Simulation summary

ZrZnPb2 (P4/mmm), at 1.5 GPa / DFT (r2SCAN) / DOS within ~0.2 eV of EF 0.599 states/eV per atom
Mg2Al3GaO8 (Cm) / DFT (r2SCAN) / cell length a 9.259 Å / cell length b 2.799 Å / lattice parameter c 9.436 Å / ρ 4.445 g/cm^3 / mean nearest-neighbor separation 1.909 Å / interaxial angle β in the conventional cell 90.22 °
Ti3Ag (Pm-3n), -3% biaxial strain in the (001) plane, other dimensions held / hybrid DFT (HSE06) / computed bandgap energy 0.00 eV
Nb2Mn3Sn (R-3m), on the lattice of Nb2Mn3Ge / DFT (r2SCAN) / DOS within ~0.2 eV of EF 0.823 states/eV per atom / electron spin polarization in an energy window around EF -6.20 % / highest spin magnetic moment among all atomic sites 2.067 μ_B
CsVS2 (C2/c) / DFT (PBEsol) / frequency of the lowest Γ-point optical mode (negative values denote imaginary frequencies) 45.41 cm-1
zinc telluride (F-43m) / DFT (LDA) / atomic volume 26.7 Å³/atom [experiment: volume 28.22 Å³/atom (diffraction)]
YZn3As3 (P63/mmc), on the lattice of YZn3P3 / DFT (PBEsol) / computed bandgap energy 0.00 eV
ScAsS (P4/nmm) / DFT (r2SCAN) / ΔEf -1.54 eV/atom